Task: estimate the HSE06 result for K2SnGeF6 (R3).
Answer: calculated minimum direct band gap 5.62 eV

Q: What does r²SCAN give for Cs1 O1 Rb1 (Pnma)?
A: The ρ is 4.50 g cm⁻³ and the cohesive energy (E_coh) is 2.50 eV per atom.

Task: estimate the r²SCAN result for TiCrSn (I4mm).
Answer: site magnetic moment (max.) 3.13 μ_B, saturation magnetic polarisation Js 0.36 T and magnitude of the spin polarisation P at the Fermi energy 73 %

Q: What does r²SCAN give for antiperovskite MgCo₃C (Pm3̄m)?
A: The site magnetic moment (max.) is 1.23 μ_B, the saturation magnetic polarisation Js is 0.00 T, the magnitude of the spin polarisation P at the Fermi energy is 0.0 % and the energy by which FM order is favored over the best competing order is -34 meV per magnetic atom.

Task: estimate the r²SCAN result for Nb4ReN3H2 (P-6m2).
Answer: G-modulus 189 GPa and Young's modulus 471 GPa

Task: estimate the r²SCAN result for Sr2Lu6O11 (C2/m).
Answer: net spin moment 0.00 μ_B/atom

Task: estimate the PBE result for Fe5 O12 Sc3 (P1).
Answer: E_f -2.04 eV per atom

Task: estimate the r²SCAN result for Ba1 O4 Ra1 Re1 (P4/nmm).
Answer: volume per atom 16.0 Å³/atom

Task: estimate the r²SCAN result for Cu1 Mo1 Ti2 Zr2 (P4/mmm).
Answer: volume per atom 17.7 Å³/atom

Task: estimate the r²SCAN result for CsCrCl3 (Pm-3m).
Answer: volume per atom 25.6 Å³/atom
Experimentally, CsCrCl3 (P63mc) has a volume of 28.38 Å³/atom (diffraction).

Q: What does PBE give for Cl4 Cr1 Cs1 (C2/c)?
A: The volume per atom is 33.8 Å³/atom.

Q: What does r2SCAN+U give for Mn1 O6 Pa2 (I4/mmm)?
A: The E_f is -3.54 eV per atom.

Q: What does r2SCAN+U give for O13 Si2 V5 (P1) (remark: the magnetic order is undecided)?
A: The site magnetic moment (max.) is 1.42 μ_B, the saturation magnetic polarisation Js is 0.39 T and the energy by which FM order is favored over the best competing order is 0.0 meV per magnetic atom.

Q: What does LDA give for Li1 Lu5 O12 Ti2 (P2₁/c) (compare: mixture)?
A: The volume in the local-density approximation is 10.85 Å³/atom and the E_form calculated within the LDA is -3.634 eV per atom.

Task: estimate the r²SCAN result for lithium orthovanadate (Pmn2₁).
Answer: volume per atom 10.5 Å³/atom
When it is measured, the volume is 10.65 Å³/atom (diffraction).

Task: estimate the r²SCAN result for Cs1 Pd3 S4 (P6/mmm).
Answer: volume per atom 26.9 Å³/atom

Task: estimate the r2SCAN+rVV10 result for Cu3 F2 Mn2 O4 (P1̄).
Answer: E_f -1.56 eV per atom

Task: estimate the r²SCAN result for Ca3MnN3H (P63/m).
Answer: E_f -0.96 eV per atom

Task: estimate the r2SCAN+rVV10 result for rubidium tetrafluorobromate(III) (I4/mcm).
Answer: ρ 3.53 g cm⁻³, energy above the lowest-energy combination of other phases -61 meV per atom and cohesive energy (E_coh) 2.75 eV per atom

Q: What does r2SCAN+U give for Mn5O8 (C2/m)?
A: The energy gain of the lowest magnetic state found (collinear or noncollinear) over the trial's own order is 0.0 meV per magnetic atom, the frozen-geometry noncollinear (NCL) energy gain is 0.0 meV per magnetic atom, the energy gain of noncollinear order over the lowest collinear state is 0.0 meV per magnetic atom, the energy gain of noncoplanar order over the lowest coplanar or collinear state is 0.0 meV per magnetic atom, the energy gain of the most stable spin configuration, collinear or otherwise, over ferromagnetic alignment is 1 meV per magnetic atom and the magnetisation μ₀M with spins free to rotate is 0.00 T.

Q: What does r²SCAN give for Al1 Be1 F6 Na1 (F4̄3m)?
A: The net spin moment is 0.00 μ_B/atom.

Task: estimate the r2SCAN+rVV10 result for Eu(PF6)Br (R3m).
Answer: ρ 4.28 g cm⁻³, energy above the lowest-energy combination of other phases 39 meV per atom and cohesive energy (E_coh) 4.41 eV per atom

Task: estimate the r²SCAN result for Eu2 Ga1 Ge3 (P3̄m1).
Answer: net spin moment 1.15 μ_B/atom

Task: estimate the G0W0 from r2SCAN result for In2 Mg1 P4 Si1 (Pmn2₁) (start: r²SCAN).
Answer: lowest direct QP gap from one-shot GW starting from r2SCAN 2.59 eV and smallest vertical gap minus band gap by single-shot GW on r2SCAN orbitals 0.00 eV